First-principles data

Compound, Space group, experimental value, Functional, Remark, Result
cubic Co16SnSi15, "Fm-3m, #225", -, r2SCAN, -, largest atomic moment 0.96 μB; magnetisation 0.48 T; size of the spin polarisation at Fermi level 51 %; lead of parallel spins over the best other order 13 meV per magnetic atom
Er2Mn2O7 pyrochlore, -, "saturation moment per atom = 1.718 μB (polycrystal, 2 K, magnetisation to 7 T)", r2SCAN, 4f moments left out, largest atomic moment 2.57 μB; magnetisation 0.59 T; lead of parallel spins over the best other order 1 meV per magnetic atom